First-principles data

1T''-niobium ditelluride, biaxially strained by +4.5% in the (010) plane, cell otherwise fixed
functional: PBEsol
calculated energy band gap: 0.0 eV
expt.: unstrained NbTe2 (C2/m): band gap = 0 eV (a metal, no gap)

O1-nickel dioxide
functional: LDA
calculated energy band gap: 0.9 eV

tetragonal copper niobium selenide (space group I-42m)
functional: PET-OMat-S (machine-learned potential)
V/N: 22 Å3/atom

tetragonal cesium tetrabromomanganate(II) (space group I4/mmm)
functional: HSE06
remark: not the ground state
C33: 27.83 GPa
C44: 4.12 GPa
largest local spin magnetic moment μ_spin: 4.686 Bohr magnetons
Voigt-Reuss-Hill Poisson ratio ν_VRH: 0.302
polycrystalline longitudinal elastic wave velocity vl: 2.479 km s⁻¹
transverse elastic wave velocity in the polycrystal: 1.319 km s⁻¹

ZnO2 (space group Pa-3), +2% uniaxial strain along [110]
functional: DD-PBE0
calculated energy band gap: 4.9 eV
expt.: ZnO2 (Pa-3): band gap = 4.5 eV (nanostructure, optical measurement)

tetragonal Ba2SbVN4 (space group P4mm)
functional: PET-MAD-S 1.6 (machine-learned potential)
V/N: 17 Å3/atom

SnTaMoS6 (space group P3m1), at 4.5 GPa
functional: MS-B86bl
DOS within ~0.2 eV of EF: 0.313 states/eV per atom

cubic Rh3Ir (space group Pm-3m)
functional: SOGGA
V/N: 13 Å3/atom

orthorhombic Al6Ag2NiMo (space group Amm2), at 9 GPa
functional: PBEsol
V/N: 14 Å3/atom

AgCdAlTe3 (space group Cm), +0.8% biaxial strain in the (001) plane
functional: GW (G₀W₀@HSE06)
calculated Eg (direct): 1.605 eV

orthorhombic AlHf3As (space group Cmcm)
functional: PBEsol
frequency of the lowest Γ-point optical mode (negative values denote imaginary frequencies): 51.10 cm^-1

monoclinic ordered Ta0.5Nb1.5AsN (space group Cm)
functional: r2SCAN
shortest N–X distance (X in the first shell): 2.245 angstrom
maximum first-shell bond length around nitrogen: 2.374 angstrom

rhombohedral Al3NiTi2 (space group R-3m)
functional: HSE06
C33: 293.8 GPa
C44: 98.49 GPa
Voigt-Reuss-Hill Poisson ratio ν_VRH: 0.203
polycrystalline longitudinal elastic wave velocity vl: 7.880 km s⁻¹
transverse elastic wave velocity in the polycrystal: 4.810 km s⁻¹
Debye temperature from elastic constants: 646.1 K

Re3Fe2Ni2 (space group Imm2), at 15 GPa
functional: PBEsol
DOS within ~0.2 eV of EF: 0.865 states/eV per atom
spin polarization around the Fermi energy: -13.53 %
largest local spin magnetic moment μ_spin: 1.919 Bohr magnetons

trigonal InNiAuAg (space group P3m1)
functional: HSE06
remark: without LO-TO splitting
highest Γ-point phonon frequency: 231 cm^-1

monoclinic thiourea (space group P21/c)
functional: HSE06+D3
maximum first-shell bond length around sulfur: 1.624 angstrom

HfFe2Sn3 (space group Cmmm)
functional: PET-OMat-S (machine-learned potential)
incompressibility: 65 GPa

trigonal CeAg2N2 (space group P-3m1)
functional: r2SCAN-L
DOS within ~0.2 eV of EF: 0.177 states/eV per atom

tetragonal TiRuLa2O6 (space group P4/mmm)
functional: PBEsol
V/N: 12 Å3/atom

AgZn2GaO4 (space group I-42m), at 16 GPa
functional: HSE06
calculated energy band gap: 1.6 eV

tetragonal magnesium orthogermanate (space group I-42d), -1.5% (001) biaxial strain
functional: PBEsol
V/N: 12 Å3/atom
expt.: unstrained Mg2GeO4 (Fd-3m): volume = 10.01 Å³/atom (diffraction)

β-lead(II) oxide (space group Pbcm), uniaxially strained by -1% along [010]
functional: rev-vdW-DF2
V/N: 20 Å3/atom
expt.: unstrained PbO (Pbcm): volume = 19.30 Å³/atom (diffraction)

orthorhombic AlBN2 (space group Pmm2), at 2 GPa
functional: LDA
remark: doubtful
electron effective mass: 0.51 m0

orthorhombic Co6NbTi5 (space group Immm)
functional: SevenNet-l3i5 (machine-learned potential)
remark: doubtful: it relaxed to a cell whose proportions differ from the given one's by over 8%
formation energy: -0.4 eV/atom